Computed values

* Ga9In3S9SeTe2 (P31m, trigonal), In_i^{0} center, 24-site supercell: PBE+D3(BJ) computed largest gap near EF 0.624 eV, computed occupied-unoccupied gap 0.000 eV
* wurtzite GaP (P63mc), (10-10) surface, 10.0 Å film: PBE0@PBE computed E_gap 2.82 eV; vs measured: GaP (P63mc): band gap = 2.19 eV (nanostructure, film, 10 K, photoluminescence excitation)